V2Mn3Al (space group Cmmm), +0.8% uniaxial strain along [100] by PET-OMat-S (machine-learned potential) → lowest optical phonon at the zone centre (negative if imaginary) 170.9 cm⁻¹
Mg2Si (space group Fm-3m) by PBEsol → lowest optical phonon at the zone centre (negative if imaginary) 260.8 cm⁻¹, mean lattice thermal conductivity at 300 K 11.03 W/(m K), mean lattice thermal conductivity at 300 K with a single isotope of each element 11.74 W/(m K) [experimental value: thermal conductivity 7.9 W/(m K) (300 K)]
Cs2RbGaF6 (space group Fm-3m) by PBEsol → lowest optical phonon at the zone centre (negative if imaginary) 16.06 cm⁻¹, mean electronic relative permittivity 2.337, long-wavelength refractive index (mean over directions) 1.529, birefringence (extraordinary less ordinary index) 0.000
Zr2Ta2CoIrSi4 (space group C222) by r2SCAN → lowest optical phonon at the zone centre (negative if imaginary) 52.17 cm⁻¹
SnCd4Se5 (space group I-4) by PBEsol → lowest optical phonon at the zone centre (negative if imaginary) 37.33 cm⁻¹
K2LiIrCl6 (space group I4/m) by HSE06 → lowest optical phonon at the zone centre (negative if imaginary) -83.26 cm⁻¹
beta-V2O5, +2.4% biaxial strain in the (001) plane, other dimensions held by r2SCAN+D3(BJ) → lowest optical phonon at the zone centre (negative if imaginary) 81.88 cm⁻¹
MgGeBi2 (space group I-42d) by r2SCAN → lowest optical phonon at the zone centre (negative if imaginary) 26.93 cm⁻¹
ScHfIrCu (space group F-43m) by HSE06 → lowest optical phonon at the zone centre (negative if imaginary) 85.90 cm⁻¹
CaHOI (space group P6_3mc), at 1.5 GPa by PBEsol → lowest optical phonon at the zone centre (negative if imaginary) 40.09 cm⁻¹, mean electronic relative permittivity 4.021, long-wavelength refractive index (mean over directions) 2.005, birefringence (extraordinary less ordinary index) -0.050
V6Mo3MnCr2 (space group Cmmm), -1.2% uniaxial strain along [010] by PBEsol → lowest optical phonon at the zone centre (negative if imaginary) 157.1 cm⁻¹
Zn4SeS2Te (space group I-4), +2% biaxial strain in the (100) plane, other dimensions held by r2SCAN → lowest optical phonon at the zone centre (negative if imaginary) 75.65 cm⁻¹, mean electronic relative permittivity 6.375, long-wavelength refractive index (mean over directions) 2.525